optB88-vdW run on CsSnTeS2 (space group P1, No. 1) finished: volume = 36.5 Å³/atom
SCAN+rVV10 run on TiNi2 (space group Fd-3m, No. 227), [001] axis strained uniaxially by +1.6% finished: volume = 12.1 Å³/atom
rigid-ion Morse (force field) run on thortveitite-type Sc2Ge2O7 (space group C2/m), -0.75% biaxial strain in the (100) plane finished: volume = 12.5 Å³/atom
r²SCAN+D3(BJ)-ATM+SOC run on Cs2CaCl2I2 (space group I4/mmm, No. 139), [100] axis strained uniaxially by -1.5% finished: volume = 40.0 Å³/atom
vdW-DF3-opt2 run on TaNb3S8 (space group C2/m, No. 12) finished: volume = 18.9 Å³/atom
PET-MAD-S 1.6+D3(BJ) (machine-learned potential) run on PSe2S3F (space group P1, No. 1) finished: volume = 25.0 Å³/atom
PET-OMAD-S (machine-learned potential) run on RbTaSI2Cl2 (space group C2, No. 5) finished: volume = 33.9 Å³/atom
r²SCAN run on CsTiO6Cl (space group P312, No. 149), +2.4% (0001) biaxial strain finished: volume = 16.0 Å³/atom
GFN1-xTB (tight binding) run on Ge2Si (space group P-3m1, No. 164), -1.5% (0001) biaxial strain finished: volume = 23.0 Å³/atom
LDA run on ScAlN2 (space group P-4m2), at 1.5 GPa finished: volume = 11.9 Å³/atom
GGA-PBEsol run on Sc6N3S2O (space group C2/m) finished: volume = 13.0 Å³/atom
LDA run on Sn2GeSe3 (space group P3m1, No. 156), -1.6% (11-20) biaxial strain finished: volume = 23.7 Å³/atom
WC run on zinc-blende GaN (space group F-43m), -0.8% biaxial strain in the (001) plane finished: volume = 11.7 Å³/atom [experimental value: unstrained GaN (P63mc): volume 11.52 Å³/atom (diffraction)]
MACE-MPA-0 (machine-learned potential) run on TaRuZnNi (space group Pmmm) finished: volume = 14.0 Å³/atom
HSE run on CoSnF6 (space group R-3) finished: volume = 14.6 Å³/atom [experimental value: volume 13.65 Å³/atom (diffraction)]
GGA-PBEsol run on In2AsSb (space group P3m1) finished: volume = 31.4 Å³/atom
r²SCAN+SOC run on HfZr4TaN6 (space group P3m1, No. 156) finished: volume = 11.7 Å³/atom
HSE run on Co2Ni3Ru3 (space group Immm, No. 71) (remark: doubtful) finished: volume = 12.6 Å³/atom
r²SCAN run on MgSnF6 (space group Fm-3m, No. 225), pressure: 4 GPa finished: volume = 14.6 Å³/atom
r²SCAN run on Sr2NH (space group R3m) finished: volume = 20.0 Å³/atom
GGA-PBEsol run on Ba2CuAl7 (space group P-4m2, No. 115) finished: volume = 22.2 Å³/atom
AM05 run on C49 TiSi2 (space group Cmcm, No. 63), +1% (100) biaxial strain finished: volume = 14.0 Å³/atom [experimental value: unstrained TiSi2 (Fddd): volume 14.14 Å³/atom (diffraction)]
LDA run on Rb2NaInI4 (space group P2/m) finished: volume = 39.6 Å³/atom
GGA-PBEsol run on AuAg3In2 (space group Amm2, No. 38) finished: volume = 18.3 Å³/atom
MACE-MPA-0 (machine-learned potential) run on Ag2Au (space group I4/mmm), +3% biaxial strain in the (001) plane finished: volume = 18.2 Å³/atom
HISS run on NbWMo2Si8 (space group P4/mmm, No. 123) finished: volume = 13.4 Å³/atom
AM05 run on Al3BN3Sb (space group P3m1) finished: volume = 12.6 Å³/atom
HSE run on CsO4I (space group F-43m) finished: volume = 26.5 Å³/atom [experimental value: CsO4I (Pnma): volume 21.20 Å³/atom (diffraction)]
HISS run on Zn2Sn2AsBi2Sb (space group P1, No. 1) finished: volume = 30.8 Å³/atom
HSE run on BeGaAlTe4 (space group I-4, No. 82) finished: volume = 28.8 Å³/atom
EAM (force field) run on Ti2TaMo3 (space group P4mm) finished: volume = 16.5 Å³/atom
r²SCAN run on PtAg3 (space group C2/m, No. 12) finished: volume = 16.6 Å³/atom